Formula, Space group, Case, Theory, Remark, Result, measured
SbSeBr, "Cmc2₁, #36", -, DSH, -, calculated E_gap 1.47 eV, "SbSeBr (Pnma): band gap 1.92 eV (single crystal, photoconductivity spectrum)"
Mg₆TaNbN₆, "Amm2, #38", -, PBEsol, -, volume per atom 13.0 A^3/atom, -
Mg2LaYNi4Ga4, C2/m, -, PBEsol, -, formation energy per atom -0.48 eV/atom, -
ZnSnAs₂, "R3m, #160", -, PET-OMat-S (machine-learned potential), -, formation energy per atom -0.15 eV/atom, ZnSnAs2 (I-42d): formation enthalpy -58.6 kJ/mol
TiCoSi, "P6₃mc, #186", -, r2SCAN, -, ρ(300 K) 75.6 micro-ohm cm, -
HfTa₂TiN₂, "Pm, #6", -, r2SCAN, -, density of states within about 0.2 eV of the Fermi energy 0.289 states/eV per atom; ħω_p (directional average) 2.972 eV; directionally averaged resistivity–mean free path product 23.96 10⁻¹⁶ Ω m², -
WGe₂, "I4/mmm, #139", "ε = +1.5% along [100], all other strain components zero", r2SCAN, without LO-TO splitting, highest Γ-point phonon frequency 269 cm^-1, -
ordered Ba₀.₇₅Ca₀.₂₅, "Fm3̄m, #225", -, PBEsol, -, ρ(300 K) 102.3 micro-ohm cm, -
LaLuZrGa₂, "I4̄m2, #119", -, r2SCAN, -, calculated E_gap 0.00 eV, -
Al2AsSb, P-4m2, -, SCAN+rVV10, -, harmonic average of the effective mass of holes over crystal directions 0.213 m_0, -
Co₄Al₃Ge, "Pmmm, #47", -, r2SCAN, -, magnetization M 0.23 Bohr magnetons per atom, -
SrO2, Cmcm, "-3% uniaxial strain along [100], other dimensions held", PBEsol, without LO-TO splitting, highest Γ-point phonon frequency 911 cm^-1, "unstrained SrO2 (I4/mmm): highest zone-centre phonon 865 cm⁻¹ (powder, Raman)"
CaIrPtO₆, "P312, #149", -, HSE06, -, formation energy per atom -1.13 eV/atom, -
ordered W₀.₅Mo₀.₅Pt, "I4/mmm, #139", -, PET-OMAD-S (machine-learned potential), -, formation energy per atom -0.26 eV/atom, -
La₄IrIn₃, "Pmm2, #25", -, PBEsol, -, density of states within about 0.2 eV of the Fermi energy 1.005 states/eV per atom, -
β-Co₂As₂O₇, -, at p = 15 GPa, SevenNet-0 (machine-learned potential), -, minimum optical phonon frequency ω_min at the Γ point (imaginary modes negative) -126.7 cm^-1, -
Ga₂AlN₃, "I4̄m2, #119", at p = 5 GPa, B3LYP, -, calculated E_gap 4.40 eV, "Ga2AlN3 (alloy, P63mc): band gap 4.09 eV (film, photoluminescence peak)"
Hf₂AlSi₂, "Immm, #71", "(010) biaxial strain, ε = +0.8%", vdW-DF3-opt2, -, calculated E_gap 0.00 eV, -
MoPd₂Au₂, "P3̄m1, #164", -, HSE06, without LO-TO splitting, highest Γ-point phonon frequency 223 cm^-1, -
HfRh2Cu, P4/mmm, -, HSE06, without LO-TO splitting, highest Γ-point phonon frequency 217 cm^-1, -
Rb₂Sb₂STeSe₂, "P1, #1", -, PBEsol, -, formation energy per atom -0.62 eV/atom, -
t-ZrO₂, -, shear strain of +4.5% between the [100] and [001] directions, HSE06, -, calculated E_gap 5.70 eV, "unstrained ZrO2 (tetragonal, P42/nmc): band gap 5.8 eV"
Zr₂PdAuCu₂In₂, "P4̄m2, #115", -, AM05, -, density of states within about 0.2 eV of the Fermi energy 0.221 states/eV per atom, -
BaC₂N₂Se₂, "C2/c, #15", -, GW (G₀W₀@r²SCAN), -, calculated E_gap 5.90 eV, -